DFT results

DFT (PBEsol) gives NiAs-type BiNi ((11-20) in-plane biaxial strain of -0.8%) a D(E) averaged from about 0.2 eV below to about 0.2 eV above EF of 0.626 states/eV per atom, an elastic strain energy of 1.140 meV/atom and a ⟨σ∥⟩ (tension positive) of -1.216 GPa. DFT-LDA predicts that ReTaS₂Te₂ [P3m1] ((0001) in-plane biaxial strain of -0.75%) has a D(E) averaged from about 0.2 eV below to about 0.2 eV above EF of 0.881 states/eV per atom. DFT (PBE) gives PdFeSc [Imma] a D(E) averaged from about 0.2 eV below to about 0.2 eV above EF of 0.907 states/eV per atom, a spin polarization P close to the Fermi level of -42.53 % and a highest spin moment of any atom of 2.420 Bohr magnetons. optB88-vdW gives In₄P₃Cl₃ [P-1] ((001) in-plane biaxial strain of -1%) a D(E) averaged from about 0.2 eV below to about 0.2 eV above EF of 0.384 states/eV per atom, an elastic strain energy of 1.060 meV/atom and a ⟨σ∥⟩ (tension positive) of -0.672 GPa. r2SCAN meta-GGA gives CrSeTe [P3m1] (+2.25% shear, axes [0001] and [11-20]) a D(E) averaged from about 0.2 eV below to about 0.2 eV above EF of 0.422 states/eV per atom, an average Fermi velocity of 5.559 10⁵ m/s, a spin polarization P close to the Fermi level of 39.51 % and a highest spin moment of any atom of 2.737 Bohr magnetons. r2SCAN meta-GGA gives PbHgSSe [Pmm2] a D(E) averaged from about 0.2 eV below to about 0.2 eV above EF of 0.161 states/eV per atom and an average Fermi velocity of 6.740 10⁵ m/s. TPSS gives SnHgSTe [P4/mmm] (pressure: 1.5 GPa) a D(E) averaged from about 0.2 eV below to about 0.2 eV above EF of 0.377 states/eV per atom and an average Fermi velocity of 6.750 10⁵ m/s. PW91 predicts that Zn₂HgMg [Fm-3m] has a D(E) averaged from about 0.2 eV below to about 0.2 eV above EF of 0.322 states/eV per atom and an average Fermi velocity of 13.37 10⁵ m/s. DFT (PBEsol) gives CoFe₂Mn [Cmmm] ((100) in-plane biaxial strain of +1.5%) a D(E) averaged from about 0.2 eV below to about 0.2 eV above EF of 1.187 states/eV per atom, an average Fermi velocity of 2.512 10⁵ m/s, a spin polarization P close to the Fermi level of 10.40 %, a highest spin moment of any atom of 2.397 Bohr magnetons, an elastic strain energy of 4.023 meV/atom and a ⟨σ∥⟩ (tension positive) of 4.175 GPa. DFT (PBE) predicts that Ni₃Pd [Pmmm] has a D(E) averaged from about 0.2 eV below to about 0.2 eV above EF of 1.601 states/eV per atom, an average Fermi velocity of 2.261 10⁵ m/s, a spin polarization P close to the Fermi level of -78.88 % and a highest spin moment of any atom of 0.743 Bohr magnetons. DFT (PBEsol) predicts that HfTi₂CN₂ [P3m1] ((0001) in-plane biaxial strain of +1.2%) has a D(E) averaged from about 0.2 eV below to about 0.2 eV above EF of 0.351 states/eV per atom, an elastic strain energy of 5.092 meV/atom and a ⟨σ∥⟩ (tension positive) of 6.524 GPa. DFT (PBEsol) gives Ti₂SiGe [Pmmm] ((001) in-plane biaxial strain of -1.5%) a D(E) averaged from about 0.2 eV below to about 0.2 eV above EF of 0.611 states/eV per atom and a ⟨σ∥⟩ (tension positive) of -4.139 GPa. RPBE predicts that cubic NbN has a D(E) averaged from about 0.2 eV below to about 0.2 eV above EF of 0.467 states/eV per atom, an average Fermi velocity of 8.477 10⁵ m/s, a GH of 119.6 GPa, a Young's modulus E in the Hill approximation of 316.1 GPa, a C11 of 614.2 GPa and a C12 of 136.3 GPa. Experimentally, it has a shear modulus of 165 GPa (Voigt average of elastic constants measured by neutron scattering), a Young's modulus of 400 GPa (sound velocity), a C11 of 608 GPa (295 K, neutron scattering) and a C12 of 134 GPa (295 K, neutron scattering). DFT (PBEsol) gives Sc₂CoLi [Fm-3m] a D(E) averaged from about 0.2 eV below to about 0.2 eV above EF of 0.653 states/eV per atom, an average Fermi velocity of 3.802 10⁵ m/s, a GH of 27.93 GPa, a Young's modulus E in the Hill approximation of 75.22 GPa, a C11 of 142.3 GPa and a C12 of 51.22 GPa. r2SCAN meta-GGA predicts that SnCdO₂ [P4/nmm] (pressure: 1.5 GPa) has a D(E) averaged from about 0.2 eV below to about 0.2 eV above EF of 0.169 states/eV per atom. optB88-vdW predicts that ZrNbSi2 [Pmmm] has a D(E) averaged from about 0.2 eV below to about 0.2 eV above EF of 0.555 states/eV per atom and an average Fermi velocity of 5.206 10⁵ m/s. LAK gives AlNiCoTi [P4mm] a D(E) averaged from about 0.2 eV below to about 0.2 eV above EF of 0.403 states/eV per atom, an average Fermi velocity of 4.493 10⁵ m/s, a spin polarization P close to the Fermi level of 32.30 % and a highest spin moment of any atom of 1.413 Bohr magnetons. AM05 gives RuZrTaN₃ [P-6] a D(E) averaged from about 0.2 eV below to about 0.2 eV above EF of 0.597 states/eV per atom. DFT (PBEsol) predicts that HfNiGeSi [Pm] (+1.2% biaxial strain in the (001) plane) has a D(E) averaged from about 0.2 eV below to about 0.2 eV above EF of 0.531 states/eV per atom and a ⟨σ∥⟩ (tension positive) of 1.964 GPa. r²SCAN+rVV10 gives TaNbCN [Pmm2] (+3% uniaxial strain along [010]) a D(E) averaged from about 0.2 eV below to about 0.2 eV above EF of 0.541 states/eV per atom and an average Fermi velocity of 3.660 10⁵ m/s. DFT (PBE) predicts that ZnCu₂MgO₄ [P3m1] has a D(E) averaged from about 0.2 eV below to about 0.2 eV above EF of 0.755 states/eV per atom. DFT-LDA predicts that NiSi₂ [I4/mmm] has a D(E) averaged from about 0.2 eV below to about 0.2 eV above EF of 0.498 states/eV per atom, an average Fermi velocity of 6.506 10⁵ m/s and an energy difference ΔE with respect to the fluorite structure of 408.2 meV/atom. DFT (PBEsol) gives WAgP₂Se₆ [C2] a D(E) averaged from about 0.2 eV below to about 0.2 eV above EF of 0.532 states/eV per atom. DFT-LDA gives WPtSe4 [P2/m] a D(E) averaged from about 0.2 eV below to about 0.2 eV above EF of 0.525 states/eV per atom.